Computed values

We ran PBE+D3(BJ) on trigonal Ti2S3Se (space group P3m1) and found that its volume per atom is 19.1 Å³ per atom. When Tl2Ba2CuO6 (space group Cmce) (-0.8% biaxial strain in the (001) plane) is calculated with PET-MAD-S 1.6 (machine-learned potential), the volume per atom is 15.8 Å³ per atom. Experimentally, unstrained Tl2Ba2CuO6 (Cmce) has a volume of 15.87 Å³/atom (diffraction). We ran revPBE on monoclinic Se (space group C2/m) and found that its volume per atom is 23.8 Å³ per atom. When Se (P21/c) is measured, the volume is 30.28 Å³/atom (diffraction). We ran MACE-MPA-0 (machine-learned potential) on cuprite Cu2O and found that its volume per atom is 13.2 Å³ per atom. As measured, it has a volume of 12.96 Å³/atom (diffraction).